Simulation summary

optB88-vdW gives barium calcium vanadium oxide (BaCaV₂O₆) (P6̄m2) a magnetic moment of 0.05 μB/atom.
PW91 gives the Ta-Co-Al compound Ta₃Co₈Al (R3m) (under 10 GPa pressure) (remark: doubtful: the result may have an error that comes from the set-up or the analysis) a magnetic moment of 0.00 μB/atom.
LDA gives CrZr4NbN6 (P-3m1) (on the lattice of CrTi4NbN6) a magnetic moment of 0.14 μB/atom.
r²SCAN predicts that Mn₂Sb₃V₃O₁₄ (R3̄m) has a magnetic moment of 0.45 μB/atom.
PBEsol gives rubidium manganese telluride (RbMnTe₂) (I4̄m2) a magnetic moment of 1.00 μB/atom.
WC predicts that α-manganese sulfate (ferromagnetic) has a magnetic moment of 0.83 μB/atom.
PBE predicts that iron iridium phosphide (FeIrP) (Amm2) (-3% (001) biaxial strain) has a magnetic moment of 0.68 μB/atom.
LDA gives Mo₃ReS₄Se₄ (P6̄m2) a magnetic moment of 0.02 μB/atom.
PBE+U predicts that potassium vanadium oxide (K₃V₃O₈) (P3̄m1) has a magnetic moment of 0.00 μB/atom.
r²SCAN predicts that gold iron telluride (AuFeTe₂) (P3̄m1) has a magnetic moment of 0.00 μB/atom.
PBE gives the Fe-Co-Pt compound Fe₄CoPt₃ (I4/mmm) (under biaxial strain of +2.4% in the (001) plane, other dimensions fixed) a magnetic moment of 1.79 μB/atom.
PBE predicts that the Ti-Ni-Al compound TiNiAl₂ (I4/mmm) has a magnetic moment of 0.26 μB/atom.
revTPSS gives manganese thiochromite (C2/m) (uniaxial [010] strain of +2.4%, laterally clamped) a magnetic moment of 0.14 μB/atom. In experiments on unstrained MnCr2S4 (Fd-3m), the saturation moment per atom is 0.1757 μB (single crystal, 1.8 K, SQUID magnetometry).
PBEsol predicts that B20 manganese monosilicide (-0.5% (001) biaxial strain) has a magnetic moment of 0.48 μB/atom. Experiment gives unstrained MnSi (cubic B20, P213) a saturation moment per atom of 0.2 μB (single crystal, SQUID magnetometry).
LDA gives sodium lithium iron fluoride (NaLiFe₂F₆) (Amm2) (under uniaxial strain of +2% in the [001] direction) a magnetic moment of 0.80 μB/atom.
PBE gives FePd (P63/mmc) (-2% biaxial strain in the (0001) plane) a magnetic moment of 1.61 μB/atom. Measurements on unstrained Fe0.5Pd0.5 (alloy, Fm-3m) find a saturation moment per atom of 1.604 μB.